Task: estimate the r²SCAN result for titanium cobalt silicide (Ti$_{3}$Co$_{2}$Si$_{3}$) (space group Cmcm) (under uniaxial strain of -1.2% in the [010] direction).
Answer: mean atomic volume 13.4 A^3/atom

Task: estimate the r²SCAN result for SrFeCr2O8 (space group P-3m1) (-2% uniaxial strain along [11-20]).
Answer: mean atomic volume 14.2 A^3/atom

Q: What does PET-OMat-S (machine-learned potential) give for SrAg$_{5}$ intermetallic (space group F$\bar{4}$3m)?
A: The mean atomic volume is 21.5 A^3/atom.
As measured, SrAg5 (P6/mmm) has a volume of 21.47 Å³/atom (diffraction).

Q: What does GGA-PBEsol give for europium sulfide (EuS$_{2}$) (space group P2$_{1}$/c)?
A: The mean atomic volume is 20.4 A^3/atom.

Task: estimate the r²SCAN result for D019 WIr3 (space group P63/mmc) (-0.8% biaxial strain in the (11-20) plane).
Answer: mean atomic volume 14.4 A^3/atom
When unstrained WIr3 (P63/mmc) is measured, the volume is 14.35 Å³/atom (diffraction).

Q: What does r²SCAN give for Bi$_{2}$Ge$_{3}$O$_{9}$ (space group P6$_{3}$/m) (biaxial ε$_{∥}$ = +1.5%, (0001) plane)?
A: The mean atomic volume is 15.3 A^3/atom.
As measured, unstrained Bi2Ge3O9 (P63/m) has a volume of 14.86 Å³/atom (diffraction).

Q: What does LDA give for GeO$_{3}$Pb (space group Pmmn)?
A: The mean atomic volume is 13.0 A^3/atom.
In experiments on GeO3Pb (R-3), the volume is 17.08 Å³/atom (293 K, diffraction).

Q: What does rVV10 give for C$_{4}$H$_{16}$Cl$_{6}$N$_{2}$Pt (space group Immm) (at 2 gigapascals)?
A: The mean atomic volume is 11.5 A^3/atom.

Task: estimate the GGA-PBEsol result for Al$_{2}$As$_{8}$BiIn$_{8}$Sb (space group Pm).
Answer: mean atomic volume 28.7 A^3/atom

Task: estimate the rev-vdW-DF2 result for hafnium selenide (HfSe$_{3}$) (space group P2$_{1}$/m) (biaxial ε$_{∥}$ = -1%, (001) plane).
Answer: mean atomic volume 23.0 A^3/atom

Task: estimate the LAK result for SrRu2O6 (space group P-31m).
Answer: mean atomic volume 13.9 A^3/atom

Task: estimate the r²SCAN result for GeO$_{4}$Ti (space group P2$_{1}$/c).
Answer: mean atomic volume 9.9 A^3/atom

Task: estimate the MACE-MPA-0 (machine-learned potential) result for indium gallium phosphide (In$_{3}$Ga$_{2}$P$_{5}$) (space group R$\bar{3}$m).
Answer: mean atomic volume 19.3 A^3/atom

Q: What does r²SCAN give for potassium tantalum oxide (KTaO$_{3}$) (space group Pm$\bar{3}$m)?
A: The mean atomic volume is 12.7 A^3/atom.
In the lab, KTaO3 (Pm-3m) shows a volume of 12.69 Å³/atom (298 K, diffraction).

Task: estimate the SCAN result for scheelite-type CaO$_{4}$Se.
Answer: mean atomic volume 12.3 A^3/atom

Q: What does AM05 give for Nb$_{2}$Os$_{3}$Sn$_{2}$ intermetallic (space group R3m)?
A: The mean atomic volume is 17.5 A^3/atom.

Task: estimate the vdW-DF3-opt2 result for ScZr$_{4}$TiPb$_{4}$ intermetallic (space group P4/m).
Answer: mean atomic volume 23.2 A^3/atom

Q: What does HSE06+D3 give for cadmium zinc oxide (CdZnO$_{2}$) (space group Pmmm) (at 8 gigapascals)?
A: The mean atomic volume is 10.9 A^3/atom.

Task: estimate the GGA-PBEsol result for hafnium titanium molybdenum germanide (HfTi$_{3}$Mo$_{2}$Ge$_{4}$) (space group Amm2).
Answer: mean atomic volume 15.8 A^3/atom

Task: estimate the MACE-MPA-0 (machine-learned potential) result for manganese cobalt silicide (Mn$_{2}$Co$_{5}$Si) (space group Pbam).
Answer: mean atomic volume 11.1 A^3/atom

Task: estimate the MACE-MPA-0 (machine-learned potential) result for fcc Fe.
Answer: mean atomic volume 10.3 A^3/atom
Experiment gives it a volume of 11.58 Å³/atom (diffraction).

Q: What does rVV10 give for indium selenide (InSe) (space group C2/m) (remark: doubtful: it relaxed to a cell whose proportions differ from the given one's by over 8%)?
A: The mean atomic volume is 28.0 A^3/atom.

Task: estimate the vdW-DF2 result for PdNb2S6 (space group C2/m) (+1.2% biaxial strain in the (010) plane).
Answer: mean atomic volume 22.3 A^3/atom

Task: estimate the LDA result for RbMnBiCl6 (space group P312).
Answer: mean atomic volume 28.8 A^3/atom

Task: estimate the rVV10 result for MoSSe$_{3}$Sn (space group Pm).
Answer: mean atomic volume 24.3 A^3/atom

Q: What does rev-vdW-DF2 give for Te2O2SeS (space group Pm, #6) (+1% equibiaxial strain in (001)) (remark: doubtful: it relaxed to a cell whose proportions differ from the given one's by over 8%)?
A: The mean atomic volume is 19.3 A^3/atom.

Q: What does GFN1-xTB (tight binding) give for RuRh$_{8}$ intermetallic (space group I4/mmm) (biaxial ε$_{∥}$ = +2%, (001) plane)?
A: The mean atomic volume is 14.5 A^3/atom.

Q: What does PET-OMat-S (machine-learned potential) give for Sr2RuPd3Ga4 (space group P-4m2)?
A: The mean atomic volume is 20.3 A^3/atom.

Task: estimate the PET-OMat-S (machine-learned potential) result for Cu$_{8}$Ga intermetallic (space group I4/mmm) (under uniaxial strain of +1% in the [001] direction).
Answer: mean atomic volume 12.2 A^3/atom

Task: estimate the GGA-PBEsol result for I$_{3}$O$_{9}$Y (space group P2$_{1}$/c).
Answer: mean atomic volume 14.4 A^3/atom

Q: What does EAM (force field) give for PtAg$_{6}$ intermetallic (space group I4/mmm)?
A: The mean atomic volume is 16.5 A^3/atom.

Task: estimate the HSE06 result for platinum gallium silicide (Pt$_{6}$Ga$_{8}$Si) (space group R$\bar{3}$).
Answer: mean atomic volume 16.3 A^3/atom